Calculated properties

With HSE06 hybrid DFT, we obtain for the (1 1 0) surface plane of barium palladium germanide Ba3Pd2Ge4 (space group C2/m) (7.9 Å thin film) a calculated Eg of 0.00 eV.
Calculations on intermetallic Ca2VIr3 (space group P6_3/mmc) with vdW-DF-cx yield a calculated Eg of 0.00 eV.
Calculations on the (1 1 0) surface plane of intermetallic Sc5Co4Sn (space group P4/mmm) (8.7 Å thin film) with HSE12s yield a calculated Eg of 0.00 eV.
In experiments on bulk Ti2Co (Fd-3m), the band gap is 0 eV (a metal, no gap). Calculations on the (0 0 1) surface plane of intermetallic Ti2Co (space group I4/mmm) (9.5 Å thin film) with BLYP yield a calculated Eg of 0.00 eV.
With r²SCAN+D3(BJ)-ATM, we obtain for the (1 0 0) surface plane of ordered Mg0.4Zn0.6Se (space group I-4m2) (8.1 Å thin film) a calculated Eg of 2.68 eV.
With HSE06 hybrid DFT, we obtain for intermetallic Pd2PtCu2 (space group Pm) a calculated Eg of 0.00 eV.
With HISS+SOC, we obtain for a thin film exposing the (101) face of intermetallic HfPt2 (film thickness ca. 13 Å, Miller indices {301} in the underlying tetragonal lattice, Ni substitution at the outermost Pt positions) a calculated Eg of 0.00 eV.
Calculations on the (0001) surface plane of intermetallic TaCo2Ni (space group R-3m) (12.3 Å thin film) with HSE06 hybrid DFT yield a calculated Eg of 0.00 eV.
With HISS, we obtain for the (1 0 0) surface plane of barium iron silicide BaFeSi3 (space group I4mm) (12.7 Å thin film) a calculated Eg of 0.00 eV.
With r2SCAN meta-GGA, we obtain for the (11-20) surface of Pt3Ni4 (space group R3m) (5.3 Å film) a calculated Eg of 0.00 eV.
Calculations on the (1 1 0) surface plane of intermetallic SrLaAgIn (space group F-43m) (5.5 Å thin film) with HSE06 hybrid DFT yield a calculated Eg of 0.00 eV.
With EV93, we obtain for the (110) surface of Y2ZnIn (space group P4/mmm) (12.7 Å film) a calculated Eg of 0.00 eV.